{"formula": "ZnP2", "sg": "Pna21", "xc": "r2SCAN+rVV10", "shear modulus G [GPa]": 47, "E [GPa]": 119, "expt.": "ZnP2 (P41212): shear modulus 39.3 GPa (single crystal, ultrasonic velocities)"}
{"formula": "Pt4VNb", "sg": "Pmmm", "xc": "r2SCAN+rVV10", "shear modulus G [GPa]": 120, "E [GPa]": 313}
{"formula": "MnAs2O6", "sg": "P63/mcm", "xc": "r2SCAN+U", "shear modulus G [GPa]": 53, "E [GPa]": 142}
{"formula": "K2Hf3Pd9As3P4", "sg": "Pm", "xc": "r2SCAN+rVV10", "shear modulus G [GPa]": 54, "E [GPa]": 142}
{"formula": "ordered Mg0.5Zn0.5Te", "sg": "P-4m2", "xc": "r2SCAN+rVV10", "shear modulus G [GPa]": 17, "E [GPa]": 46}
{"formula": "Sb7Te", "sg": "P3m1", "xc": "r2SCAN+rVV10", "shear modulus G [GPa]": 15, "E [GPa]": 36}
{"formula": "NaF", "sg": "P63/mmc", "xc": "r2SCAN+rVV10", "shear modulus G [GPa]": 35, "E [GPa]": 87, "expt.": "NaF (Fm-3m): shear modulus 30.7 GPa, Young's modulus 76 GPa"}
{"formula": "In4SiTe3Se", "sg": "Pa-3", "xc": "r2SCAN+rVV10", "shear modulus G [GPa]": 20, "E [GPa]": 50}
{"formula": "Cu2KSi2", "sg": "I4/mmm", "xc": "r2SCAN meta-GGA", "shear modulus G [GPa]": 34, "E [GPa]": 89}
{"formula": "Pt3Ni", "sg": "R-3m", "xc": "r2SCAN meta-GGA", "shear modulus G [GPa]": 77, "E [GPa]": 208}
{"formula": "CrSbSe3", "sg": "Pnma", "xc": "r2SCAN+rVV10", "shear modulus G [GPa]": 25, "E [GPa]": 63}
{"formula": "Na2SrGeSb2(PO4)6", "sg": "C2/c", "xc": "r2SCAN meta-GGA", "shear modulus G [GPa]": 37, "E [GPa]": 90}
{"formula": "AlGa2F7", "sg": "Cmcm", "xc": "r2SCAN+rVV10", "shear modulus G [GPa]": 22, "E [GPa]": 60}
{"formula": "NaMgBi", "sg": "P-62m", "xc": "r2SCAN meta-GGA", "shear modulus G [GPa]": 21, "E [GPa]": 52}
{"formula": "CrTi3C4", "sg": "P63/mmc", "xc": "DFT (PBEsol)", "shear modulus G [GPa]": 202, "E [GPa]": 493}
{"formula": "BaGe", "sg": "I41/amd", "xc": "r2SCAN+rVV10", "shear modulus G [GPa]": 18, "E [GPa]": 46}